Computed values

- VNi6Bi intermetallic (P4/mmm): WC (remark: doubtful: the average over energy may be far from the value at the Fermi level itself, and can even change the other way) density of states within about 0.2 eV of the Fermi level 0.832 states/eV per atom
- TaCu2Ga3 intermetallic (P4/mmm): WC density of states within about 0.2 eV of the Fermi level 0.421 states/eV per atom
- TaIrPtNi (I-4m2): AM05 density of states within about 0.2 eV of the Fermi level 0.741 states/eV per atom, mean Fermi velocity 3.340 10⁵ m/s
- NbIrCo2 intermetallic (P4/mmm), -0.8% isotropic strain within the (110) plane: N12 density of states within about 0.2 eV of the Fermi level 0.846 states/eV per atom, mean Fermi velocity 3.132 10⁵ m/s, Drude plasma energy (mean over directions) 4.766 eV, resistivity times mean free path, ρλ (mean over directions) 9.354 10⁻¹⁶ Ω m², energy relative to the unstrained cell 3.117 meV/atom, mean in-plane stress, positive in tension -4.274 GPa
- VTaMoRu intermetallic (P4mm): PBEsol+SOC density of states within about 0.2 eV of the Fermi level 0.478 states/eV per atom, mean Fermi velocity 3.510 10⁵ m/s
- TaAg2In intermetallic (P4mm), lattice parameters set to ZrAg2In values: GGA-PBEsol density of states within about 0.2 eV of the Fermi level 0.478 states/eV per atom, mean Fermi velocity 5.430 10⁵ m/s, Drude plasma energy (mean over directions) 4.646 eV, Drude plasma energy (in the basal plane) 4.755 eV, Drude plasma energy (along c) 4.419 eV, resistivity times mean free path, ρλ (mean over directions) 13.33 10⁻¹⁶ Ω m²
- orthorhombic ruthenium diboride, [001], [100] shear strain component = +2.25%: GGA-PBEsol density of states within about 0.2 eV of the Fermi level 0.211 states/eV per atom, energy relative to the unstrained cell 1.369 meV/atom, shear stress 2.232 GPa
- Ag2ZnSn intermetallic (Cmmm): GGA-PBEsol density of states within about 0.2 eV of the Fermi level 0.323 states/eV per atom, shear modulus (Hill average) 12.03 GPa, Young's modulus (Hill average) 34.50 GPa, Poisson's ratio (Hill average) 0.434, longitudinal speed of sound in a polycrystal 3.354 km/s, transverse speed of sound in a polycrystal 1.148 km/s
- silver indium ditelluride (R3m): GGA-PBEsol density of states within about 0.2 eV of the Fermi level 0.183 states/eV per atom, mean Fermi velocity 3.591 10⁵ m/s, shear modulus (Hill average) 10.59 GPa, Young's modulus (Hill average) 29.34 GPa, elastic constant C11 62.37 GPa, elastic constant C12 43.27 GPa
- Ta3Sn intermetallic (Pm-3n): HSE12s density of states within about 0.2 eV of the Fermi level 0.885 states/eV per atom
- TiAg5 intermetallic (P-62m), lattice parameters set to ScAg5 values: GGA-PBEsol density of states within about 0.2 eV of the Fermi level 0.816 states/eV per atom, Drude plasma energy (mean over directions) 3.981 eV, Drude plasma energy (in the basal plane) 4.111 eV, Drude plasma energy (along c) 3.706 eV, resistivity times mean free path, ρλ (mean over directions) 11.36 10⁻¹⁶ Ω m², resistivity times mean free path, ρλ (in the basal plane) 11.35 10⁻¹⁶ Ω m²
- niobium(IV) carbide (P-6m2): HSE06 density of states within about 0.2 eV of the Fermi level 0.651 states/eV per atom, mean Fermi velocity 4.337 10⁵ m/s
- ordered Mn2Ga0.5Al0.5 (Cmmm): r²SCAN density of states within about 0.2 eV of the Fermi level 0.993 states/eV per atom
- SiSe2F5 (C2/m), [100], [010] shear strain component = +0.75%: rVV10 density of states within about 0.2 eV of the Fermi level 0.137 states/eV per atom, energy relative to the unstrained cell 0.084 meV/atom, shear stress 0.222 GPa
- SrMgAu2 intermetallic (P4/mmm): AM05 density of states within about 0.2 eV of the Fermi level 0.447 states/eV per atom
- PtIr2Si4 (platinum iridium silicide) (R-3m), 3 GPa: r²SCAN density of states within about 0.2 eV of the Fermi level 0.302 states/eV per atom
- Nb3Au2 intermetallic (I4/mmm): GGA-PBEsol density of states within about 0.2 eV of the Fermi level 0.677 states/eV per atom, Drude plasma energy (mean over directions) 4.392 eV, Drude plasma energy (in the basal plane) 4.711 eV, Drude plasma energy (along c) 3.671 eV, resistivity times mean free path, ρλ (mean over directions) 11.75 10⁻¹⁶ Ω m², resistivity times mean free path, ρλ (in the basal plane) 10.33 10⁻¹⁶ Ω m²
- IrPt3 intermetallic (Pmmm): vdW-DF-C09 density of states within about 0.2 eV of the Fermi level 1.553 states/eV per atom, mean Fermi velocity 3.152 10⁵ m/s
- Ti2VAu intermetallic (P4_2/mmc): WC density of states within about 0.2 eV of the Fermi level 0.822 states/eV per atom
- Sn6TeSe3 (Amm2): SCAN density of states within about 0.2 eV of the Fermi level 0.360 states/eV per atom
- CaCu2Ga3 intermetallic (P6/mmm): HSE06 density of states within about 0.2 eV of the Fermi level 0.225 states/eV per atom
- hcp elemental iron (P6_3/mmc), +0.75% isotropic strain within the (11-20) plane: LDA density of states within about 0.2 eV of the Fermi level 1.154 states/eV per atom, mean Fermi velocity 3.901 10⁵ m/s, energy relative to the unstrained cell 2.437 meV/atom, mean in-plane stress, positive in tension 5.438 GPa
- beta-tungsten diphosphide, [010], [100] shear strain component = +4.5%: AM05 density of states within about 0.2 eV of the Fermi level 0.179 states/eV per atom
- CoPt2Pd2 intermetallic (I4mm), lattice parameters set to CoPt2Ni2 values: rev-vdW-DF2 density of states within about 0.2 eV of the Fermi level 1.298 states/eV per atom, spin polarisation near the Fermi level -8.91 %, largest spin moment on one atom 1.676 μB
- Cu3Co intermetallic (Pmmm): HSE06 density of states within about 0.2 eV of the Fermi level 0.242 states/eV per atom, spin polarisation near the Fermi level -7.16 %, largest spin moment on one atom 2.001 μB
- Sr2IrCuN2 (strontium iridium copper nitride) (Pmmm), lattice parameters set to Ca2IrCuN2 values: EV93 density of states within about 0.2 eV of the Fermi level 0.322 states/eV per atom
- Au4Ag intermetallic (I4/mmm): r²SCAN+D4+SOC density of states within about 0.2 eV of the Fermi level 0.303 states/eV per atom
- Ti4WRu3 intermetallic (P4/mmm), lattice parameters set to Ti4WCo3 values: vdW-DF3-opt2 (remark: doubtful) density of states within about 0.2 eV of the Fermi level 0.560 states/eV per atom
- TaOsP (tantalum osmium phosphide) (P-62m): LDA density of states within about 0.2 eV of the Fermi level 0.795 states/eV per atom
- CaCu4Tl intermetallic (F-43m): vdW-DF-C09 density of states within about 0.2 eV of the Fermi level 0.475 states/eV per atom, shear modulus (Hill average) 44.84 GPa, Young's modulus (Hill average) 116.8 GPa, elastic constant C11 146.6 GPa, elastic constant C12 74.51 GPa, elastic constant C44 51.90 GPa
- ZrZnGa2 intermetallic (P4/mmm), 1.5 GPa: GGA-PBEsol density of states within about 0.2 eV of the Fermi level 0.235 states/eV per atom, mean Fermi velocity 9.272 10⁵ m/s
- tetragonal iron hemiboride: LDA density of states within about 0.2 eV of the Fermi level 0.742 states/eV per atom, spin polarisation near the Fermi level -27.42 %, largest spin moment on one atom 2.085 μB [observed: ordered moment = 1.9 μB (tetragonal CuAl2-type, for Fe)]